Computed values

When tetragonal Au-Ni-Sn compound Au2NiSn (P4/mmm) is calculated with MACE-MPA-0 (machine-learned potential), the formation enthalpy is 0.04 eV per atom.
When rhombohedral Ca-Cu-In-Sn compound CaCu4In2Sn (R-3m) is calculated with PBEsol, the average volume per atom is 18.9 Å³ per atom.
We ran BEEF-vdW on orthorhombic Ti-Ru-Co-Al compound TiRuCoAl (Pmmm) (remark: doubtful: it includes the strain energy of another functional's geometry) and found that its formation enthalpy is -0.67 eV per atom.
When monoclinic MgPb3Hg2Te6 (magnesium lead mercury telluride) (C2) is calculated with r²SCAN0, the computed minimum direct band gap is 2.319 eV.
When orthorhombic Pd-In-Pb compound Pd2InPb3 (Fmm2) is calculated with optPBE-vdW, the mean density of states in a window of roughly ±0.2 eV centred on E_F is 0.438 states/eV per atom.
We ran r2SCAN on Mo2Cr2C3 (C2/m) and found that its formation enthalpy is 0.01 eV per atom.
We ran SG4 on Ag4TeO5 (I4/m) and found that its mean density of states in a window of roughly ±0.2 eV centred on E_F is 0.264 states/eV per atom.
We ran M06-2X on orthorhombic C2Cl4N3P (Cmcm) (-0.5% biaxial strain in the (001) plane) and found that its computed minimum direct band gap is 7.555 eV.
We ran MACE-MPA-0 (machine-learned potential) on Mg5FeNi2O8 (P4/mmm) (remark: not the ground state) and found that its K_0 is 136 GPa.
We ran WC on trigonal K2AgF3 (potassium silver fluoride) (P-3m1) (remark: without LO-TO splitting) and found that its highest phonon wavenumber at q = 0 (without LO–TO splitting) is 280 cm^-1.
We ran PET-OMat-S (machine-learned potential) on tetragonal Cu-Ti-Al compound CuTi4Al5 (P4/mmm) (+2.25% shear strain between [001] and [110]) and found that its strain energy per atom is 2.686 meV per atom and its σ_shear is 2.446 GPa.
We ran WC on tetragonal CsKNa2Zn4P4 (I4mm) (remark: doubtful: it includes the strain energy of another functional's geometry) and found that its formation enthalpy is -0.43 eV per atom.
When trigonal Ti2SiMoC4 (P3m1) (-1% biaxial strain in the (0001) plane) is calculated with MACE-MPA-0 (machine-learned potential), the strain energy per atom is 2.328 meV per atom and the ⟨σ_∥⟩ (tension positive) is -3.050 GPa.
We ran RS-DDH on hexagonal Mg2Lu2O5 (magnesium lutetium oxide) (P63/mmc) and found that its onset energy of strong light absorption (abs. coeff. 10/μm) is 6.570 eV, its R(589 nm) is 7.683 %, its optical constant n at 589 nm is 1.767, its k (589 nm) is 0.000, its optical constant n at 193 nm is 2.123 and its k (193 nm) is 0.108.
We ran evGW@r²SCAN on triclinic Sc2Si4O11 (P-1) (-1.6% uniaxial strain along [100]) and found that its computed VBM–CBM gap is 8.29 eV.
When rhombohedral RbKSrCr2O8 (R3m) (+3% biaxial strain in the (0001) plane) is calculated with PBEsol, the strain energy per atom is 5.846 meV per atom and the ⟨σ_∥⟩ (tension positive) is 1.950 GPa.
When orthorhombic Fe-Pt-Pd compound FePt2Pd (Pmmm) (on the lattice of FePt2Ni) is calculated with HSE06, the mean density of states in a window of roughly ±0.2 eV centred on E_F is 0.348 states/eV per atom, the spin polarization near E_F is -13.07 % and the maximum local spin moment is 3.674 μB.
When orthorhombic TaS2 (tantalum sulfide) (Fmm2) is calculated with r²SCAN+D3(BJ), the mean density of states in a window of roughly ±0.2 eV centred on E_F is 0.748 states/eV per atom and the mean Fermi speed is 2.693 10⁵ m/s.
We ran r2SCAN on Zr6CuSn (Pm-3) and found that its density is 7.136 g/cm^3, its average nearest-neighbor distance ⟨d_NN⟩ is 2.800 Å, its unit-cell parameter a is 5.537 Å and its avg. NN distance at the Cu site (12 neighbors) is 3.081 Å.
We ran HSE06 on rhombohedral CsCrTe2 (cesium chromium telluride) (R3m) (-0.5% biaxial strain in the (0001) plane) and found that its maximum local spin moment is 3.344 μB.
We ran PBEsol on monoclinic Ni-Pd-Sn compound NiPd2Sn4 (Cm) (-4.5% biaxial strain in the (010) plane) and found that its mean density of states in a window of roughly ±0.2 eV centred on E_F is 0.386 states/eV per atom, its strain energy per atom is 42.67 meV per atom and its ⟨σ_∥⟩ (tension positive) is -8.683 GPa.
We ran LDA on tetragonal Mg2BiI (magnesium bismuth iodide) (P4/mmm) and found that its mean density of states in a window of roughly ±0.2 eV centred on E_F is 0.331 states/eV per atom and its mean Fermi speed is 5.460 10⁵ m/s.
We ran PBEsol on MgIn2P2 (P63/mmc) and found that its mean density of states in a window of roughly ±0.2 eV centred on E_F is 0.064 states/eV per atom, its Voigt–Reuss–Hill shear modulus is 32.99 GPa, its E_VRH is 84.05 GPa, its elastic stiffness constant C11 is 111.5 GPa, its elastic stiffness constant C12 is 37.78 GPa and its elastic stiffness constant C13 is 32.84 GPa.
When Ca3MgGe4O12 (Pm) is calculated with r2SCAN (remark: doubtful: it includes the strain energy of another functional's geometry), the formation enthalpy is -2.43 eV per atom.
When tetragonal FeCo2PtN (iron cobalt platinum nitride) (P4/mmm) (+1% biaxial strain in the (001) plane) is calculated with LDA, the net spin moment is 1.12 μ_B/atom.
We ran PBEsol on InGa2Sc3N6 (Amm2) and found that its electron effective mass m* is 0.10 m₀.
When C20H8S2 (P21/c) (at 4 GPa) is calculated with r²SCAN+D3(BJ), the average volume per atom is 8.9 Å³ per atom. As measured, C20H8S2 (P21/c) at ambient pressure has a volume of 10.75 Å³/atom (173 K, diffraction).
When UCo2Ge2 (I4/mmm) is calculated with PBEsol+SOC, the computed VBM–CBM gap is 0.00 eV. Experiment gives it a band gap of 0 eV (LT, ThCr2Si2 type, a metal, no gap).
We ran AM05 on α-TiAu and found that its mean density of states in a window of roughly ±0.2 eV centred on E_F is 0.508 states/eV per atom and its mean Fermi speed is 4.037 10⁵ m/s.
When monoclinic C4H9N5 (C2/c) (-1.5% biaxial strain in the (001) plane) is calculated with SG4 (remark: doubtful), the hole effective mass m_h* harmonically averaged over directions is 3.394 m₀.
We ran LAK on trigonal Ge3Si4C5 (P3m1) and found that its mean density of states in a window of roughly ±0.4 eV centred on E_F is 0.151 states/eV per atom.
When orthorhombic InTaO4 (indium tantalum oxide) (Cmc21) is calculated with r2SCAN, the density is 7.677 g/cm^3, the average nearest-neighbor distance ⟨d_NN⟩ is 1.961 Å, the unit-cell parameter a is 3.644 Å, the unit-cell edge length b is 16.30 Å, the c-axis length is 5.242 Å and the avg. NN distance at the In site (6 neighbors) is 2.258 Å.